Computed values

Hf3Ta2WN6 (space group P-6) by SevenNet-0 (machine-learned potential) → shear modulus (Hill average) 61.44 GPa, Young's modulus (Hill average) 170.5 GPa, elastic constant C11 291.6 GPa, elastic constant C12 195.1 GPa, elastic constant C13 225.2 GPa, elastic constant C33 479.6 GPa
filled skutterudite LaRu4P12, Co_Ru, site fraction 1/8 by vdW-DF-C09 (remark: doubtful) → density of states within about 0.4 eV of the Fermi level 0.183 states/eV per atom
TaMo (space group Cmmm, orthorhombic), (100) slab, thickness t = 9.6 Å by GGA-PBE → work function 3.84 eV
PbSi2C3 (space group P6_3mc, hexagonal), neutral Si_Pb, simulation box of 36 atoms by GGA-PBEsol → calculated widest gap near the Fermi level 0.367 eV, calculated gap between filled and empty levels 0.367 eV
Ta2W2Mo (space group I4mm, tetragonal), (110) slab, thickness t = 4.6 Å by GGA-PBE → mean distance to the nearest neighbour 2.613 Å, distance between the film's outermost nuclei 2.176 Å, shortest distance between two atoms 2.527 Å
InGaAl2Sb4 (space group Cm, monoclinic), (010) slab, thickness t = 8.8 Å by DFT-LDA (remark: doubtful: it includes the strain energy of another functional's geometry) → surface energy 0.62 J/m²
TiGeSi (space group Fdd2), (100) surface, 4.9 Å film by r2SCAN meta-GGA → work function 4.73 eV
CoPt2Cu (space group Pmmm, orthorhombic), (110) slab, thickness t = 6.5 Å by GGA-PBEsol (remark: doubtful) → spin polarisation near the Fermi level -61.25 %
Ti2OSSe (space group P-6m2, hexagonal) by rev-vdW-DF2 → lattice constant a 3.363 Å, lattice constant c 15.36 Å
FeCoSeTe (space group Pmm2, orthorhombic), nanosheet, 4-layer-thick film by rev-vdW-DF2 (remark: doubtful) → cleavage energy 0.45 J/m²
RuCo2, film, in (100) orientation,, approximately 9 Å in thickness, {10-12}-oriented in the parent hexagonal frame, iridium in place of the outermost cobalt by r2SCAN meta-GGA → magnetic moment 1.10 μB per atom
KLaSiS4 (space group P21/m), Y substituting for La, 1 in 4 by r2SCAN meta-GGA → lattice constant a 6.564 Å, lattice constant b 6.625 Å, lattice constant c 8.680 Å, mean distance from the doped site to its 6 nearest neighbours 2.809 Å, change in volume per atom -1.026 %
rock salt rubidium fluoride (space group Fm-3m, cubic), (001) slab, thickness t = 16.8 Å by GGA-PBEsol → calculated smallest direct gap 5.077 eV; vs experimental value: bulk RbF (rocksalt, Fm-3m): band gap = 10.5 eV (80 K, direct, Γ15(3/2)-Γ1 interband threshold, optical absorption)
Janus SnSSe (space group P3m1) by PET-OMat-S+D3(BJ) (machine-learned potential) → formation energy -0.45 eV per atom
Ti5Si3 (pentatitanium trisilicide) (space group P6_3/mcm, hexagonal), neutral v_Si, Si-rich case, periodic cell with 32 atoms by SevenNet-l3i5 (machine-learned potential) → formation energy 3.64 eV
Fe2As (diiron arsenide) (space group P4/nmm, tetragonal), (100) slab, thickness t = 5.4 Å by MACE-MPA-0 (machine-learned potential) → surface energy 1.37 J/m²
IrO2 (space group Pa-3), (110) surface, 6.9 Å film by r2SCAN meta-GGA → work function 5.32 eV
eta2-AlCu (space group C2/m), (100) surface, 15.9 Å film by revPBE → density of states within about 0.2 eV of the Fermi level 0.249 states/eV per atom
wurtzite boron phosphide, (11-20) slab, thickness t = 11.2 Å by HSE06@PBE → ionization energy 5.77 eV
marcasite-type RuP2 (space group Pnnm), (110) surface, 7.7 Å film by GGA-PBEsol → surface energy 2.01 J/m²
L12 ZrAl3 (space group Pm-3m) by PET-MAD-S 1.6 (machine-learned potential) → energy of mixing from Zr and Al in the Fm-3m structure -520.9 meV/atom
HfWFe4 (space group P6_3mc, hexagonal) by PET-OMat-S (machine-learned potential) → formation energy -0.12 eV per atom
TaFe3 (space group Fm-3m, cubic) by WC (remark: doubtful: it includes the strain energy of another functional's geometry) → energy of mixing from Ta and Fe in the Im-3m structure -129.1 meV/atom
Rb2IrF6 (space group P-3m1, trigonal), neutral F_i, pure-element reservoirs, 27-atom supercell by GGA-PBE → formation energy -0.65 eV
Ta3Sb (space group Pm-3n, cubic), neutral v_Ta, simulation box of 32 atoms by GGA-PBE → mean outward shift of the defect site's first shell of neighbours 0.002 Å, largest shift of a host atom 0.078 Å
GeCSi6 (space group Cm, monoclinic), (010) slab, thickness t = 3.7 Å by GGA-PBEsol → electron affinity 4.41 eV
NaLiTaNbS6 (space group R3, rhombohedral) by HSE06@PBE → calculated band gap 1.88 eV
beta-silicon nitride (space group P6_3/m, hexagonal) by PBE0@PBE → calculated smallest direct gap 6.744 eV; vs experimental value: Si3N4 (cubic spinel, Fd-3m): band gap = 4.8 eV (powder, soft X-ray absorption and emission spectroscopy)
MgZn7O8 (space group Pm, monoclinic) by HSE06@PBE → calculated widest gap near the Fermi level 2.725 eV, calculated gap between filled and empty levels 2.725 eV
GeSb2Se4 (space group R3m, rhombohedral), neutral v_Sb (site 2 of 2), pure-element reservoirs, 28-atom supercell by rev-vdW-DF2 → formation energy 1.06 eV
rock salt scandium nitride (space group Fm-3m, cubic), neutral v_N, simulation box of 54 atoms by GGA-PBE → density of states within about 0.4 eV of the Fermi level 0.111 states/eV per atom
9R-ZnS (space group R3m), (11-20) surface, 3.8 Å film by HSE06 hybrid DFT → ionization energy 6.97 eV; vs experimental value: ZnS (phase not stated): ionisation energy = 7.5 eV